DFT results

With B3LYP, we obtain for TiSiC₂ [P3m1, #156] (at a (0001) biaxial strain of -1.5%, indices referred to the ordered structure's axes) a computed widest band gap in the vicinity of the Fermi level of 2.316 eV and a computed energy gap between occupied and unoccupied states of 2.316 eV. With r²SCAN, we obtain for the (10-10) facet of ordered CsMg₀.₅Cd₀.₅Br₃ [P-3m1, #164] (19.7 Å slab) an E_vac − E_CBM of 2.11 eV. Calculations on a neutral Nb vacancy in NbW4 [I4/mmm] (25-atom cell, Nb-rich) with r²SCAN yield a formation enthalpy of 5.06 eV. Calculations on orthorhombic ZnGeN2 [Pna21] with MACE-MPA-0 (machine-learned potential) yield an average volume per atom of 11.8 Å³/atom. In the lab, it shows a volume of 11.40 Å³/atom (diffraction). Calculations on a sheet of molybdenum sulfide selenide [C2/m, #12] (1 layer thick) with PBE+D3(BJ) yield an E_vac − E_CBM of 3.86 eV. Calculations on the (100) facet of Ge₅C [Imm2, #44] (5.7 Å slab) with RPBE yield a DOS near EF (about ±0.2 eV) of 0.402 states/eV per atom. With SevenNet-l3i5 (machine-learned potential), we obtain for Ge-site P (P_Ge) (site 1 of 3) in ordered Si₀.₅Ge₀.₅ [P3m1, #156] (substituted fraction x = 1/12) a ΔE_sub of 0.08 eV. Calculations on HfCu [Pm-3m, #221] with GGA-PBEsol yield a computed electronic band gap of 0.00 eV.